First-principles data

[DFT (r2SCAN)] L12 Pd3Fe [Pm-3m]: electronic DOS in a window of about ±0.2 eV centered on the Fermi energy = 0.625 states/eV per atom, average v_F = 3.835 10⁵ m/s, spin polarization near the Fermi level = -48.89 %, largest on-site spin moment = 3.520 μB; vs experiment: ordered moment = 2.73 μB (ordered AuCu3 type, for Fe)
[DFT-LDA] iron monosilicide [P63/mmc] (remark: doubtful: it includes the strain energy of another functional's geometry): total-energy difference E − E_P213 = 906.7 meV per atom